Calculated properties

Compound; Symmetry; Case; Functional; Remark; Result; experimental value
H4Mn2O9P2S; P1, triclinic; long dopant–dopant distance; GGA-PBEsol; not the ground state; "lattice constant a 7.018 Å; lattice constant b 7.676 Å; lattice constant c 8.132 Å; shortest distance between the two S atoms 4.086 Å"; -
GaHf4InN2; P-6m2, hexagonal; P_N, 1 out of 8; r²SCAN; -; "lattice constant a 3.265 Å; lattice constant c 14.33 Å; mean distance from the doped site to its 6 nearest neighbours 2.409 Å; change in volume per atom 2.976 %"; -
Ba2SrFeO6; I4/m; S substituting for O (site 1 of 2), 1 in 24; GGA-PBEsol; -; "lattice constant a 5.906 Å; lattice constant c 8.578 Å; mean distance from the doped site to its nearest neighbour 2.195 Å; change in volume per atom 2.864 %"; -
Mn2CoAl; F-43m; Au substituting for Al, 1 in 8; r²SCAN; -; "lattice constant a 5.904 Å; mean distance from the doped site to its 8 nearest neighbours 2.618 Å; change in volume per atom -0.204 %"; -
CsLa2O4Rb; P-6m2, hexagonal; Ba_La, 1 out of 8; r²SCAN; -; "lattice constant a 3.773 Å; lattice constant c 13.44 Å; mean distance from the doped site to its 6 nearest neighbours 2.634 Å; change in volume per atom 1.315 %"; -
S5Sc5Se; P-1, triclinic; Hf_Sc (site 2 of 3), 1 out of 15; r²SCAN; -; "lattice constant a 5.239 Å; lattice constant b 6.390 Å; lattice constant c 7.406 Å; mean distance from the doped site to its 6 nearest neighbours 2.607 Å; change in volume per atom -0.372 %"; -
InTe-II; -; Ta_In, 1 out of 16; r²SCAN; -; "lattice constant a 6.240 Å; mean distance from the doped site to its 6 nearest neighbours 2.816 Å; change in volume per atom 0.608 %"; -
GaPt4Sn; P4/mmm, tetragonal; -; r²SCAN; -; "lattice constant a 3.969 Å; lattice constant c 6.828 Å"; -
Sc2CdS4; Fd-3m; -; r²SCAN; -; lattice constant a 10.79 Å; a = 10.726 Å (experimental value from ICSD)
AlPd14Zn; P4/mmm, tetragonal; Ni_Pd (site 1 of 5), 1 out of 28; r²SCAN; -; "lattice constant a 5.502 Å; lattice constant c 7.731 Å; mean distance from the doped site to its 12 nearest neighbours 2.738 Å; change in volume per atom -0.872 %"; -
AgBC4N4; P-43m, cubic; -; HSE; -; "lattice constant a 5.783 Å; density 1.913 g/cm³; mean distance to the nearest neighbour 1.306 Å; mean distance from Ag to its 4 nearest neighbours 2.274 Å"; a = 5.732 Å (single crystal, single-crystal X-ray diffraction), density = 1.964 g/cm³ (cubic, X-ray density)
Pt2Sn3; P6_3/mmc, hexagonal; W_Sn (10-fold site), 5.56% W doping; r²SCAN; -; "lattice constant a 4.372 Å; lattice constant c 12.94 Å; mean distance from the doped site to its 10 nearest neighbours 2.968 Å; change in volume per atom -0.829 %"; -
Pd3In; Pm-3m; Sr substituting for In, 1 in 8; r²SCAN; -; "lattice constant a 4.024 Å; mean distance from the doped site to its 12 nearest neighbours 2.935 Å; change in volume per atom 1.875 %"; -
AuAg2In; I4/mmm; -; r²SCAN; -; "lattice constant a 4.112 Å; lattice constant c 8.687 Å; density 11.93 g/cm³; mean distance to the nearest neighbour 2.907 Å; shortest distance between two atoms 2.907 Å"; -
GeIn2MgO6; R3, rhombohedral; P_O (site 2 of 2), 1 out of 24; HSE; -; "lattice constant a 5.311 Å; lattice constant c 14.08 Å; mean distance from the doped site to its 4 nearest neighbours 2.388 Å; change in volume per atom 4.370 %"; -
chalcopyrite As2MgSi; I-42d, tetragonal; Te_Si, 1 out of 8; r²SCAN; -; "lattice constant a 5.940 Å; lattice constant c 10.97 Å; mean distance from the doped site to its 4 nearest neighbours 2.775 Å; change in volume per atom 3.449 %"; -